Simulation summary

Formula  Space group  System  Theory  Remark  Result  measured
ilmenite-type nickel titanate  -  -  PBE  -  unit-cell parameter a 5.066 angstrom; unit-cell edge length c 13.82 angstrom; density ρ 5.013 g/cm^3; mean distance to the closest neighbouring atom 1.918 angstrom; minimum distance from O to its nearest neighbors 1.884 angstrom; longest O bond length in the first coordination shell 2.122 angstrom  a = 5.028, c = 13.767 Å (single crystal, 100 K, single-crystal X-ray diffraction), density 5.08 g/cm³
Er4Co2InGe4  C2/m, monoclinic  -  PBE  -  unit-cell parameter a 15.34 angstrom; unit-cell parameter b 4.208 angstrom; unit-cell edge length c 6.987 angstrom; lattice angle β of the conventional cell 108.0 °  -
Mo4Te3S5  Cm  -  PBE+D3(BJ)  -  unit-cell parameter a 26.33 angstrom; unit-cell parameter b 3.274 angstrom; unit-cell edge length c 5.611 angstrom; density ρ 6.454 g/cm^3; mean distance to the closest neighbouring atom 2.474 angstrom; lattice angle β of the conventional cell 99.52 °  -
Mg3ZnO4  Cm  -  PBEsol  -  unit-cell parameter a 10.39 angstrom; unit-cell parameter b 3.486 angstrom; unit-cell edge length c 10.40 angstrom; density ρ 3.776 g/cm^3; mean distance to the closest neighbouring atom 2.009 angstrom; lattice angle β of the conventional cell 109.1 °  -
ordered In0.5Ga1.5O3  R3, rhombohedral  +1% equibiaxial strain in (0001)  PBEsol  -  unit-cell parameter a 5.186 angstrom; unit-cell edge length c 13.59 angstrom; density ρ 6.610 g/cm^3; mean distance to the closest neighbouring atom 1.965 angstrom; minimum distance from Ga to its nearest neighbors 1.938 angstrom; longest Ga bond length in the first coordination shell 2.112 angstrom  -
gray antimony (Sb)  -  +2.25% equibiaxial strain in (0001)  PBEsol  -  unit-cell parameter a 4.422 angstrom; unit-cell edge length c 10.78 angstrom; density ρ 6.645 g/cm^3; mean distance to the closest neighbouring atom 2.960 angstrom; minimum distance from Sb to its nearest neighbors 2.960 angstrom; longest Sb bond length in the first coordination shell 3.303 angstrom  unstrained Sb (rhombohedral, R-3m): a = 4.31, c = 11.25 Å; unstrained Sb (trigonal, R-3m): density 6.62 g/cm³ (293 K)
ordered SnS0.5Te0.5  Cm, monoclinic  ε_[100] = -3%, uniaxial  PBEsol  -  unit-cell parameter a 7.163 angstrom; unit-cell parameter b 4.299 angstrom; unit-cell edge length c 7.411 angstrom; density ρ 6.141 g/cm^3; mean distance to the closest neighbouring atom 2.923 angstrom; minimum distance from Te to its nearest neighbors 3.103 angstrom  -
ThCr2Si2-type SrPd2Sb2  I4/mmm  +1.5% biaxial strain in the (001) plane  PBEsol  -  unit-cell parameter a 4.683 angstrom; unit-cell edge length c 10.72 angstrom; density ρ 7.687 g/cm^3; mean distance to the closest neighbouring atom 2.832 angstrom; minimum distance from Sr to its nearest neighbors 3.558 angstrom; longest Sr bond length in the first coordination shell 3.922 angstrom  unstrained SrPd2Sb2 (high-temperature form, ThCr2Si2 type, I4/mmm): a = 4.588, c = 10.737 Å
Fe3NiB4  Imm2, orthorhombic  -  PBEsol  -  unit-cell parameter a 2.912 angstrom; unit-cell parameter b 2.912 angstrom; unit-cell edge length c 14.66 angstrom; density ρ 7.197 g/cm^3; mean distance to the closest neighbouring atom 1.947 angstrom; minimum distance from Ni to its nearest neighbors 2.095 angstrom  -
CsNa2NiF5  P4/mbm, tetragonal  -  PBE+U  -  unit-cell parameter a 6.980 angstrom; unit-cell edge length c 5.969 angstrom  -
NiBN2  P-3m1, trigonal  P = 8 GPa  rev-vdW-DF2  -  unit-cell parameter a 2.547 angstrom; unit-cell edge length c 12.30 angstrom; density ρ 4.689 g/cm^3; mean distance to the closest neighbouring atom 1.630 angstrom; average Ni-site bond length (3 nearest neighbors) 1.790 angstrom  -
SnMgSiGeN4  Cm  +1% biaxial strain in the (001) plane  r2SCAN  -  unit-cell parameter a 8.868 angstrom; unit-cell parameter b 5.545 angstrom; unit-cell edge length c 5.015 angstrom; density ρ 4.851 g/cm^3; mean distance to the closest neighbouring atom 1.850 angstrom; minimum distance from Mg to its nearest neighbors 2.082 angstrom  -
MnFe4  I4/mmm, tetragonal  -1% equibiaxial strain in (001)  PBE  doubtful  unit-cell parameter a 2.422 angstrom; unit-cell edge length c 19.07 angstrom; density ρ 8.262 g/cm^3; mean distance to the closest neighbouring atom 2.422 angstrom; minimum distance from Mn to its nearest neighbors 2.422 angstrom; longest Mn bond length in the first coordination shell 2.489 angstrom  -
Ti3VO8  Cmmm  +1.2% biaxial strain in the (100) plane  PBEsol  -  unit-cell parameter a 6.433 angstrom; unit-cell parameter b 6.572 angstrom; unit-cell edge length c 5.898 angstrom; density ρ 4.296 g/cm^3; mean distance to the closest neighbouring atom 1.935 angstrom; minimum distance from Ti to its nearest neighbors 1.943 angstrom  -
HfNbTi2Si4  Pmmm, orthorhombic  P = 7.5 GPa  r2SCAN  -  unit-cell parameter a 3.595 angstrom; unit-cell parameter b 4.366 angstrom; unit-cell edge length c 7.525 angstrom; density ρ 6.741 g/cm^3; mean distance to the closest neighbouring atom 2.575 angstrom; minimum distance from Si to its nearest neighbors 2.541 angstrom  -
HfTaSnS6  P3m1, trigonal  -  PBE+D3(BJ)  -  unit-cell parameter a 3.532 angstrom; unit-cell edge length c 17.33 angstrom; density ρ 5.948 g/cm^3; mean distance to the closest neighbouring atom 2.524 angstrom; minimum distance from Hf to its nearest neighbors 2.522 angstrom; longest Hf bond length in the first coordination shell 2.524 angstrom  -
InBP2  R3m  -  PBE  -  unit-cell parameter a 3.682 angstrom; unit-cell edge length c 18.91 angstrom; density ρ 4.210 g/cm^3; mean distance to the closest neighbouring atom 2.136 angstrom; minimum distance from P to its nearest neighbors 1.943 angstrom; longest P bond length in the first coordination shell 2.209 angstrom  -
orthorhombic perovskite scandium aluminate  -  +2.4% equibiaxial strain in (001)  PBE  -  unit-cell parameter a 5.390 angstrom; unit-cell parameter b 7.474 angstrom; unit-cell edge length c 4.896 angstrom; density ρ 4.039 g/cm^3; mean distance to the closest neighbouring atom 1.950 angstrom; minimum distance from Al to its nearest neighbors 1.899 angstrom  ScAlO3 (Pnma): a = 5.232, b = 7.205, c = 4.937 Å (283 K, diffraction, on the paper's own axes); unstrained ScAlO3 (perovskite, Pnma): density 4.28 g/cm³
SiGeO4  I41md  +1% uniaxial strain along [001]  PBEsol  -  unit-cell parameter a 6.078 angstrom; unit-cell edge length c 5.623 angstrom; density ρ 5.266 g/cm^3; mean distance to the closest neighbouring atom 1.796 angstrom; minimum distance from Ge to its nearest neighbors 1.875 angstrom; longest Ge bond length in the first coordination shell 1.889 angstrom  -
PbZrO2Br2  P4mm, tetragonal  -  PBE+D3(BJ)  -  unit-cell parameter a 3.761 angstrom; unit-cell edge length c 8.680 angstrom; density ρ 6.630 g/cm^3; mean distance to the closest neighbouring atom 2.505 angstrom  -
Tb4Co3Ga16  P4/mmm, tetragonal  -  PBE  -  unit-cell parameter a 6.038 angstrom; unit-cell edge length c 11.14 angstrom  -
Ge2BiSb3Te8  Pm  +0.75% biaxial strain in the (001) plane  rev-vdW-DF2  -  unit-cell parameter a 7.513 angstrom; unit-cell parameter b 4.327 angstrom; unit-cell edge length c 13.93 angstrom; density ρ 6.490 g/cm^3; mean distance to the closest neighbouring atom 2.992 angstrom; minimum distance from Ge to its nearest neighbors 2.855 angstrom  -
2H-ScCuO2  P63/mmc  at 3 GPa  PBE  -  unit-cell parameter a 3.207 angstrom; density ρ 4.571 g/cm^3; mean distance to the closest neighbouring atom 1.913 angstrom; average Sc-site bond length (6 nearest neighbors) 2.114 angstrom  ScCuO2 (P63/mmc) at ambient pressure: a = 3.223, c = 11.413 Å
ordered Ge0.5Sn0.5BrI  R3m, rhombohedral  ε_[1-100] = -1.2%, uniaxial  rev-vdW-DF2  -  unit-cell parameter a 4.219 angstrom; unit-cell edge length c 40.07 angstrom; density ρ 4.841 g/cm^3; mean distance to the closest neighbouring atom 2.985 angstrom; minimum distance from I to its nearest neighbors 3.018 angstrom; longest I bond length in the first coordination shell 3.165 angstrom  -
AuCuSn2  P3m1, trigonal  -  PBEsol  -  unit-cell parameter a 4.223 angstrom; unit-cell edge length c 15.77 angstrom; density ρ 10.18 g/cm^3; mean distance to the closest neighbouring atom 2.645 angstrom  -
Er4CoCd  F-43m, cubic  -  PBE  -  unit-cell parameter a 13.30 angstrom  -
ordered W0.25Mo0.75Ru3  Pmm2, orthorhombic  -  PBEsol  -  unit-cell parameter a 4.314 angstrom; unit-cell parameter b 5.440 angstrom; unit-cell edge length c 9.414 angstrom; density ρ 12.66 g/cm^3; mean distance to the closest neighbouring atom 2.666 angstrom; minimum distance from W to its nearest neighbors 2.673 angstrom  -
Er3NiAl6  Cmcm  -  PBE  -  unit-cell parameter a 4.434 angstrom; unit-cell parameter b 14.85 angstrom; unit-cell edge length c 12.15 angstrom  -
Ge9Si5  R3m  -  PBEsol  -  unit-cell parameter a 3.944 angstrom; unit-cell edge length c 67.55 angstrom; density ρ 4.346 g/cm^3; mean distance to the closest neighbouring atom 2.401 angstrom; minimum distance from Si to its nearest neighbors 2.343 angstrom; longest Si bond length in the first coordination shell 2.410 angstrom  -
Co6TiSiGe5  P6mm, hexagonal  ε_[0001] = +1.5%, uniaxial  PBEsol  -  unit-cell parameter a 4.904 angstrom; unit-cell edge length c 7.730 angstrom; density ρ 8.175 g/cm^3; mean distance to the closest neighbouring atom 2.426 angstrom; minimum distance from Si to its nearest neighbors 2.525 angstrom; longest Si bond length in the first coordination shell 2.570 angstrom  -
Ge2N2O  Cmc21, orthorhombic  -  PBEsol  -  unit-cell parameter a 9.343 angstrom; unit-cell parameter b 5.784 angstrom; unit-cell edge length c 5.128 angstrom; density ρ 4.536 g/cm^3; mean distance to the closest neighbouring atom 1.791 angstrom  a = 9.312, b = 5.755, c = 5.105 Å (diffraction, on the paper's own axes)
Ru4Ge3C  R3  -  PBE  -  unit-cell parameter a 7.070 angstrom; unit-cell edge length c 7.709 angstrom; density ρ 9.467 g/cm^3; mean distance to the closest neighbouring atom 2.190 angstrom; minimum distance from C to its nearest neighbors 2.042 angstrom; longest C bond length in the first coordination shell 2.114 angstrom  -